DFT results

Experimentally, HgS (F-43m) has a highest zone-centre phonon of 177 cm⁻¹ (film, optical spectra). Within PET-OMAD-S+D3(BJ) (machine-learned potential), beta-HgS (F-43m) (+3% biaxial strain in the (001) plane, other dimensions held) (remark: without LO-TO splitting) is found to have a top optical phonon of 159 cm⁻¹.
Within DFT-HSE06, Co2Zn2Si (cobalt zinc silicide) (P-3m1) (remark: without LO-TO splitting) is found to have a top optical phonon of 393 cm⁻¹.
AlNbO4 (aluminum niobium oxide) (I4_1md) (under +0.75% shear between [001] and [100]) was studied in HSE12s (remark: without LO-TO splitting), where its top optical phonon equals 904 cm⁻¹.
Within DFT-r2SCAN, Sr3STe2 (P-3m1) (remark: without LO-TO splitting) is found to have a top optical phonon of 209 cm⁻¹.
Measurements on unstrained InSe (gamma (layered), R3m) find a highest zone-centre phonon of 227 cm⁻¹ (Raman). InSe (indium selenide) (C2/m) (+1.5% equibiaxial strain in (100), other strain components zero) was studied in HSE06+D3 (remark: without LO-TO splitting), where its top optical phonon equals 224 cm⁻¹.
ZnHfO3 (R3c) was studied in DFT-r2SCAN (remark: without LO-TO splitting), where its top optical phonon equals 758 cm⁻¹.
Within DFT-r2SCAN, CsRbGeBr4 (I4mm) (remark: without LO-TO splitting) is found to have a top optical phonon of 132 cm⁻¹.
Within DFT-PBEsol, intermetallic Ba2In3Sn (Cm) (remark: without LO-TO splitting) is found to have a top optical phonon of 143 cm⁻¹.
Within DFT-PBEsol, TaMoAs2 (tantalum molybdenum arsenide) (Imm2) (remark: without LO-TO splitting) is found to have a top optical phonon of 288 cm⁻¹.
TiHf4AlC2 (titanium hafnium aluminum carbide) (P-6m2) was studied in MACE-MPA-0 (machine-learned potential) (remark: without LO-TO splitting), where its top optical phonon equals 462 cm⁻¹.
CaAc2O4 (calcium actinium oxide) (I4/mmm) was studied in DFT-PBEsol (remark: without LO-TO splitting), where its top optical phonon equals 642 cm⁻¹.
Tl2SiSe3 (P-1) was studied in DFT-r2SCAN (remark: without LO-TO splitting), where its top optical phonon equals 455 cm⁻¹.
Within DFT-PBEsol, intermetallic Ru3Zn (Pmmm) (remark: without LO-TO splitting) is found to have a top optical phonon of 257 cm⁻¹.
NaAg2TlCl6 (sodium silver thallium chloride) (R3) was studied in DFT-HSE06 (remark: without LO-TO splitting), where its top optical phonon equals 251 cm⁻¹.
Be2Cd3Se5 (beryllium cadmium selenide) (R3m) (in the Be2Zn3Se5 lattice) was studied in DFT-PBEsol (remark: without LO-TO splitting), where its top optical phonon equals 625 cm⁻¹.
Cu2HgPbS2Te2 (Fmm2) was studied in DFT-PBEsol (remark: without LO-TO splitting), where its top optical phonon equals 267 cm⁻¹.
Within DFT-r2SCAN, ordered GaP0.6Sb0.4 (R3m) (+3% equibiaxial strain in (11-20), other strain components zero) (remark: without LO-TO splitting) is found to have a top optical phonon of 336 cm⁻¹.
Mg5O2Te3 (I-4m2) was studied in MACE-MPA-0 (machine-learned potential) (remark: without LO-TO splitting), where its top optical phonon equals 477 cm⁻¹.
Within DFT-HSE06, NaLi2BiCl6 (R3) (on the lattice of NaLi2BiBr6) (remark: without LO-TO splitting) is found to have a top optical phonon of 322 cm⁻¹.
ordered SnS0.5Se1.5 (C2/m) was studied in r2SCAN+D3(BJ) (remark: without LO-TO splitting), where its top optical phonon equals 302 cm⁻¹.
Within DFT-HSE06, intermetallic MnAl (P4/mmm) (remark: doubtful; without LO-TO splitting) is found to have a top optical phonon of 282 cm⁻¹.
SrNiO3 (strontium nickel oxide) (P6_3mc) was studied in DFT-HSE06 (remark: without LO-TO splitting), where its top optical phonon equals 694 cm⁻¹.
Within rev-vdW-DF2, Ge2Si (Fm-3m) (remark: without LO-TO splitting) is found to have a top optical phonon of 198 cm⁻¹.
Within PET-MAD-S 1.6 (machine-learned potential), AlB4N5 (I-4m2) (remark: without LO-TO splitting) is found to have a top optical phonon of 1190 cm⁻¹.